Computed values

Q: What does PET-MAD-S 1.6 (machine-learned potential) give for Cu3PS4 [Pmn21] (-1.6% biaxial strain in the (001) plane)?
A: The V/N is 17 Å3/atom.
As measured, unstrained Cu3PS4 (Pmn21) has a volume of 17.52 Å³/atom (diffraction).

Q: What does LDA+U give for cubic GdMnCo4 [#216] (remark: not the ground state)?
A: The magnetization M is 2.4 μB per atom.

Task: estimate the PET-MAD-S 1.6 (machine-learned potential) result for tetragonal AcSBr [#129] (remark: without LO-TO splitting).
Answer: highest phonon wavenumber at q = 0 (without LO–TO splitting) 242 1/cm

Q: What does B3PW91 give for K2NiF4-type Ca2SiO4 (uniaxial strain ε = +1.6% along [110])?
A: The theoretical minimum direct band gap is 7.219 eV.